DFT results

- BiNbO4 [I41/amd]: PET-OMAD-S (machine-learned potential) C44 23.42 GPa, Poisson's ratio (Hill) 0.374, isotropic aggregate V_P 4.957 km s⁻¹, speed of sound (shear waves, polycrystal) 2.221 km s⁻¹, elastic-constant Debye temperature T_D 299.0 K
- WAg5 [R32]: PBEsol (remark: doubtful: the cells may be in different spin or electronic states, so their differences needn't come from the stated change) density of states within about 0.2 eV of the Fermi energy 0.983 states/eV per atom, direction-averaged Drude plasma frequency 2.697 eV, bare in-plane plasma frequency ω_p,ab 2.381 eV, Drude plasma frequency for light polarized along c 3.239 eV, orientationally averaged ρλ figure of merit 13.69 10⁻¹⁶ Ω m², product of resistivity and electron mean free path in the ab plane 17.46 10⁻¹⁶ Ω m²
- ordered Hf0.5Zr0.5Zn [P4/mmm]: r2SCAN calculated bandgap 0.00 eV
- Nb2AlC MAX phase: r2SCAN formation energy per atom -0.63 eV/atom
- Ru2CoAl3 [Cmmm]: SevenNet-l3i5 (machine-learned potential) incompressibility 224 GPa
- HgZn3S2Te2 [R3m]: r2SCAN+rVV10 V/N 25.0 A^3/atom
- YSc2InN4 [Pmmm], biaxially strained by +2.25% in the (010) plane, cell otherwise fixed: TM calculated bandgap 0.75 eV
- Fe3PtNi2 [Cmmm]: r2SCAN V/N 12.1 A^3/atom
- HfSn2S5Se [P3m1]: LDA (remark: doubtful: it includes the strain energy of another functional's geometry) formation energy per atom -0.83 eV/atom
- Nb2O5 [C2/m]: r2SCAN minimum optical phonon frequency ω_min at the Γ point (imaginary modes negative) 86.77 1/cm, relative permittivity ε_r (electronic contribution, averaged over directions) 3.977, long-wavelength index of refraction (isotropic average) 1.994 [experimental value: Nb2O5 (B, C2/c): refractive index 2.64 (at 632.8 nm)]
- Li2GaScO4 [P2/m]: LDA (remark: doubtful) hole effective mass (harmonic mean over directions) 1.446 m_e
- Ba2MgInAu4Zn4 [C2/m]: PBEsol formation energy per atom -0.45 eV/atom
- A15-type V3Ge, under uniaxial strain of -1.5% in the [001] direction, other dimensions fixed: PBEsol density of states within about 0.2 eV of the Fermi energy 1.493 states/eV per atom, strain energy 1.532 meV/atom, σ_uniaxial (tensile > 0) -3.829 GPa
- SrNi2Si [Pmmn]: HSE06 V/N 18.3 A^3/atom
- CuCrO2 [Cmcm]: PBEsol largest on-site spin moment 2.394 μ_B [experimental value: CuCrO2 (R-3m): ordered moment 2.8 μB (single crystal, for Cr, 5 K, neutron diffraction)]
- CdZnSeTe [I212121], at a pressure of 8 GPa: PBEsol minimum optical phonon frequency ω_min at the Γ point (imaginary modes negative) 14.18 1/cm
- ScSnTe [P4/nmm], at a pressure of 2 GPa: r2SCAN V/N 24.5 A^3/atom
- Zr2VB4 [Immm], same cell size and shape as Ta2VB4: SOGGA density of states within about 0.2 eV of the Fermi energy 0.354 states/eV per atom
- tetragonal PdO [P42/mmc], +1% uniaxial strain along [001]: HSE06 calculated minimum direct energy gap 0.918 eV, strain energy 1.070 meV/atom, σ_uniaxial (tensile > 0) 2.614 GPa [experimental value: unstrained PdO (P42/mmc): optical gap 0.8 eV (298 K, Kramers-Kronig analysis)]
- Ag2BiGaO4 [P-3m1]: WC hole effective mass (harmonic mean over directions) 1.747 m_e
- TaHf2AlB8 [P6/mmm]: AM05 calculated bandgap 0.00 eV
- stannite Cu2HgSiTe4 [I-42m], uniaxial strain ε = +1.6% along [100]: PET-OMat-S (machine-learned potential) V/N 28.8 A^3/atom
- Al2S2Se [Immm]: HSE06 formation energy per atom -1.00 eV/atom
- TiAu4 [I4/m], +2.4% biaxial strain in the (110) plane: PET-OMAD-S (machine-learned potential) V/N 16.8 A^3/atom